Formula; Symmetry; Functional; Cell volume per atom [Å3/atom]; measured
HfTiOS; P-3m1; r2SCAN; 13.3; -
CdI2-type silicon disulfide; -; LDA; 17.5; SiS2 (I-42d): volume = 21.34 Å³/atom (diffraction)